According to DFT (PBEsol), half-Heusler TiNiSn (remark: without LO-TO splitting) has a top zone-centre optical mode of 254 cm^-1. Experimentally, TiNiSn (F-43m) has a highest zone-centre phonon of 255 cm⁻¹ (Raman spectroscopy).

According to r2SCAN+SOC, TiNb2GaC3 in R3m (remark: doubtful: it includes the strain energy of another functional's geometry) has an enthalpy of formation of -0.17 eV atom⁻¹.